Computed values

Task: estimate the PET-OMat-S+D3(BJ) (machine-learned potential) result for a Br_Se center (site 4 of 4) in InGa2TeSe2 (No. 1) (1 in 12).
Answer: ΔE_sub 0.1 eV

Task: estimate the MACE-MPA-0 (machine-learned potential) result for a neutral Ga-on-In antisite in InGa3N4 (Pmm2) (32-atom cell, from the pure elements).
Answer: defect formation enthalpy ΔHf -1.2 eV

Q: What does PET-OMAD-S+D3(BJ) (machine-learned potential) give for NbVO5 (P21/m)?
A: The K0 is 59 GPa.

Task: estimate the SCAN+rVV10 result for K2NbCl2Br4 (C2/m) (remark: doubtful: it includes the strain energy of another functional's geometry).
Answer: E_f -1.7 eV atom⁻¹

Task: estimate the GGA-PBEsol result for CaFePN (No. 129).
Answer: lowest zone-center optical phonon frequency (negative if imaginary) 158.8 cm⁻¹

Q: What does r²SCAN give for the SrCo4Ge6 (001) surface (No. 121) (12.8 Å film)?
A: The electronic density of states near the Fermi level (within about 0.2 eV) is 0.512 states/eV per atom.

Q: What does r²SCAN give for an O_B center in ditungsten boride (No. 140) (25% O)?
A: The electronic density of states near the Fermi level (within about 0.4 eV) is 0.481 states/eV per atom.

Q: What does GGA-PBEsol give for Zr4CN3 (No. 164)?
A: The electronic density of states near the Fermi level (within about 0.2 eV) is 0.273 states/eV per atom.

Q: What does Stillinger-Weber (force field) give for ordered Cd0.25Hg0.75S0.5Te0.5 (No. 38)?
A: The K0 is 50 GPa.

Task: estimate the HSE result for the Sc4S (10-11) surface (No. 166) (11.7 Å film) (remark: doubtful: it includes the strain energy of another functional's geometry).
Answer: surface energy per unit area 1.1 J m⁻²

Q: What does r²SCAN give for an Ag_Ir center in Ti6IrPd (No. 200) (1 in 4)?
A: The ΔE_sub is 2.3 eV.

Q: What does r2SCAN+SOC give for the SrRhGe3 (100) surface (No. 107) (8.8 Å film)?
A: The electronic density of states near the Fermi level (within about 0.2 eV) is 0.542 states/eV per atom.

Task: estimate the r²SCAN result for Mg3Rh3In (No. 166).
Answer: E_f -0.5 eV atom⁻¹

Q: What does r2SCAN0 give for a neutral Li vacancy in LiCa2NTe (P4/mmm) (30-atom cell)?
A: The calculated maximum bandgap in the neighbourhood of the Fermi energy is 1.342 eV, the calculated energy gap between occupied and unoccupied states is 0.000 eV, the net spin magnetic moment per cell is 0.997 μB and the largest on-site spin moment is 0.214 μB.

Q: What does r²SCAN give for the RuRhZnSn (110) surface (No. 216) (6.5 Å film)?
A: The electronic density of states near the Fermi level (within about 0.2 eV) is 0.604 states/eV per atom.

Experimentally, Nb3Rh (Pm-3n) has a band gap of 0 eV (a metal, no gap).
Q: What does GGA-PBEsol give for Nb3Rh (No. 225)?
A: The calculated energy gap is 0.0 eV.

Q: What does GGA-PBEsol give for a Zn_Ga center in LiCuGa2Se4 (No. 121) (1 in 10)?
A: The ΔE_sub is 0.5 eV.

Q: What does MACE-MPA-0 (machine-learned potential) give for ScPd4ZnIn2 (Immm) (remark: doubtful: it relaxed to a cell whose proportions differ from the given one's by over 8%)?
A: The E_f is -0.6 eV atom⁻¹.

Task: estimate the HSE result for a neutral Ca_Bi center in CaPt7Bi2P2 (No. 139) (24-atom cell).
Answer: electronic density of states near the Fermi level (within about 0.4 eV) 0.299 states/eV per atom

In experiments on undoped AgAlO2 (orthorhombic β, Pna21), the band gap is 2.95 eV.
Task: estimate the HSE12 result for In substituting for Al in AgAlO2 (P63/mmc) (1 in 8).
Answer: calculated maximum bandgap in the neighbourhood of the Fermi energy 3.158 eV and calculated energy gap between occupied and unoccupied states 3.158 eV

Task: estimate the r2SCAN+SOC result for Sc5Sn2Sb (No. 140).
Answer: electronic density of states near the Fermi level (within about 0.4 eV) 1.061 states/eV per atom

Q: What does HSE give for the (001) surface of MoCoNi2 (Cmcm) (8.3 Å film)?
A: The E_vac − EF is 5.1 eV.

Q: What does SevenNet-0 (machine-learned potential) give for the (110) surface of V4Co5 (I4/mmm) (10.7 Å film)?
A: The surface energy per unit area is 2.5 J m⁻².

Q: What does GGA-PBEsol give for Ge6S3Se2Te (Cm)?
A: The calculated maximum bandgap in the neighbourhood of the Fermi energy is 0.233 eV and the calculated energy gap between occupied and unoccupied states is 0.233 eV.